Computed values

Calculations on LiYCu2Ge2 in P-3m1 with r2SCAN yield a mean atomic volume of 16.2 Å^3/atom.
With rev-vdW-DF2, we obtain for La₂SI₂ in R3̄m, rhombohedral a mean atomic volume of 33.7 Å^3/atom.
With r2SCAN, we obtain for SrRh2As2 in I4/mmm a mean atomic volume of 19.9 Å^3/atom.
With HSE06, we obtain for RuLa₅Te₄ in I4/m, tetragonal a mean atomic volume of 33.2 Å^3/atom.
With r2SCAN, we obtain for Zn₂CdMgS₄ in I4̄, tetragonal a mean atomic volume of 21.7 Å^3/atom.
Calculations on ScB₆ (scandium hexaboride) in Pm3̄m, cubic with r2SCAN yield a mean atomic volume of 9.6 Å^3/atom.
With r2SCAN, we obtain for Mg2Sn9O13 in C2/m a mean atomic volume of 15.1 Å^3/atom.
With r2SCAN, we obtain for Sc4SiSe3 in I4/mmm a mean atomic volume of 20.4 Å^3/atom.
With r2SCAN, we obtain for Sn₂CdBeP₄ in I4̄, tetragonal a mean atomic volume of 22.6 Å^3/atom.
Calculations on Pd₆HfLa in P4/mmm, tetragonal with r2SCAN yield a mean atomic volume of 17.1 Å^3/atom.
With r2SCAN, we obtain for ThMg in Pm-3m a mean atomic volume of 28.5 Å^3/atom.
With r2SCAN, we obtain for GeNb₂O₆ in C2/c, monoclinic a mean atomic volume of 12.7 Å^3/atom.
Calculations on Y2Tc2C3 in C2/m with r2SCAN yield a mean atomic volume of 14.3 Å^3/atom.
Calculations on chalcopyrite BeGeAs₂ with HSE06 yield a mean atomic volume of 19.7 Å^3/atom.
Calculations on Sn₃SrS₄ in Pm3̄m, cubic with r2SCAN+rVV10 yield a mean atomic volume of 25.0 Å^3/atom.
With r2SCAN, we obtain for NpIn3 in Pm-3m a mean atomic volume of 24.9 Å^3/atom.
Calculations on YHfRh in P4/nmm with r2SCAN+rVV10 yield a mean atomic volume of 22.7 Å^3/atom.
Calculations on Sn₂HgAs₂ in R3̄m, rhombohedral with r2SCAN+rVV10 yield a mean atomic volume of 24.7 Å^3/atom.
Calculations on VCa₂O₃ in C2/m, monoclinic with r2SCAN+U yield a mean atomic volume of 12.3 Å^3/atom.
With r2SCAN, we obtain for VTiB₄ in P6/mmm, hexagonal a mean atomic volume of 8.1 Å^3/atom.
With r2SCAN, we obtain for Al₆PtTh in P4/mmm, tetragonal a mean atomic volume of 19.0 Å^3/atom.
Calculations on Ti₂Sc₂N₃ in C2/m, monoclinic with r2SCAN yield a mean atomic volume of 11.9 Å^3/atom.
Calculations on δ-Pd2Al3 in P-3m1 with vdW-DF-cx yield a mean atomic volume of 15.9 Å^3/atom.
With r2SCAN, we obtain for Y3ZrN4 in Cmmm a mean atomic volume of 13.8 Å^3/atom.
With r2SCAN, we obtain for Cu₃Sc in Pmmn, orthorhombic a mean atomic volume of 13.9 Å^3/atom.
With r2SCAN, we obtain for AlCrB in Cmcm, orthorhombic a mean atomic volume of 10.1 Å^3/atom.
Calculations on CuPt-ordered GaInSb₂ with HSEsol yield a mean atomic volume of 31.0 Å^3/atom.
With r2SCAN, we obtain for WInO₄ in Cmmm, orthorhombic a mean atomic volume of 12.1 Å^3/atom.
With r2SCAN, we obtain for Ta₄CaO₁₀ in P1, triclinic a mean atomic volume of 12.3 Å^3/atom.
With r2SCAN+rVV10, we obtain for Zr₇Ba₂O₁₆ in R3̄, rhombohedral a mean atomic volume of 13.1 Å^3/atom.
Calculations on Cd₂Ge₂AsP₃ in C2, monoclinic with r2SCAN yield a mean atomic volume of 23.1 Å^3/atom.
When NbO2 (I41/a) is measured, the volume is 11.71 Å³/atom (diffraction). Calculations on alpha-NbO2 in I41/a with r2SCAN yield a mean atomic volume of 11.8 Å^3/atom.